Simulation summary

WMoTe4, nanosheet | MS2 | theoretical smallest direct gap: 1.071 eV
PAsO4 (No. 62), ε_biax = -3% in the (100) plane, all other strains zero | r2SCAN+D3(BJ) | theoretical smallest direct gap: 5.436 eV
HfZrSi2O8 (No. 119), (001) biaxial strain, ε = -3% | optB88-vdW | theoretical smallest direct gap: 5.363 eV
ZrSn2PtSe8 (No. 12), using the ZrSn2PtS8 cell parameters | rSCAN (remark: doubtful: the gap is so narrow that the bands may be crossed or inverted) | theoretical smallest direct gap: 0.121 eV
n = 2 Ruddlesden–Popper Sr3Ti2O7 | LAK | theoretical smallest direct gap: 2.771 eV
Mg2ZrSiO6 (No. 146) | PBEsol+U | theoretical smallest direct gap: 4.600 eV
Al2PSb (No. 160), +3.6% shear deformation between [1-100] and [11-20] | r2SCAN | theoretical smallest direct gap: 0.656 eV
CaBi2SnO6 (No. 148), (0001) biaxial strain, ε = -1.5% | PBE+D3(BJ) | theoretical smallest direct gap: 2.297 eV
Bi4OSe4Te (No. 8) | PBE | theoretical smallest direct gap: 0.317 eV
Y4HfZrO10 (No. 38), (100) biaxial strain, ε = +2.25% | PBE | theoretical smallest direct gap: 4.238 eV
MgSnS2 (P4/nmm), at 2 GPa | HSEsol | theoretical smallest direct gap: 1.759 eV
zincblende aluminium nitride | PBE+D3 | theoretical smallest direct gap: 4.066 eV [experiment: AlN (F-43m): smallest direct gap 5.93 eV (film, spectroscopic ellipsometry)]
HgMg3S2Se2 (No. 156), (11-20) biaxial strain, ε = -1% | GW (G0W0@PBE) | theoretical smallest direct gap: 1.913 eV
27R-carborundum (No. 160), (0001) biaxial strain, ε = +1% | LDA | theoretical smallest direct gap: 3.192 eV [experiment: unstrained SiC (3C, F-43m): smallest direct gap 5.8 eV (X5v-X1c critical point transition, assigned with band calculation, reflectivity)]
WMoSe4 (No. 164) | PBE0@PBE | theoretical smallest direct gap: 2.632 eV [experiment: WMoSe4 (alloy, P63/mmc): smallest direct gap 1.56 eV (optical absorption at room temperature)]
SnHfSi2O8 (No. 65), using the SnGeSi2O8 cell parameters | r2SCAN | theoretical smallest direct gap: 4.336 eV
sodium metaantimonate (No. 127) | HSE06@PBE | theoretical smallest direct gap: 2.882 eV [experiment: NaSbO3 (ilmenite, R-3): band gap 3.6 eV]
Mg4ZrSnO8 (P2/m), +4.5% biaxial strain in the (001) plane, other dimensions held | HSE06@PBE | theoretical smallest direct gap: 4.512 eV
AlB5N6 (P-62m), +3% uniaxial strain along [1-100] | GW (G0W0@PBE) | theoretical smallest direct gap: 5.288 eV
NbBr4 (C2/m), +3% biaxial strain in the (100) plane | PBE0 | theoretical smallest direct gap: 2.463 eV
tin monocarbide (No. 186) | PBE | theoretical smallest direct gap: 0.732 eV
β-Si3N4 (P63/m), started as P63/m | r2SCAN+D4 | theoretical smallest direct gap: 5.179 eV [experiment: Si3N4 (cubic spinel, Fd-3m): band gap 4.8 eV (powder, soft X-ray absorption and emission spectroscopy)]
orthorhombic tridymite (SiO2) (C2221), +4.5% uniaxial strain along [010], other dimensions held | HSE06+D3(BJ)-ATM | theoretical smallest direct gap: 7.209 eV [experiment: unstrained SiO2 (P42/mnm): optical gap 8.75 eV (single crystal, 290 K, optical absorption threshold)]
double perovskite Ba2CaTeO6, pressurized to 3 GPa | RPBE | theoretical smallest direct gap: 3.727 eV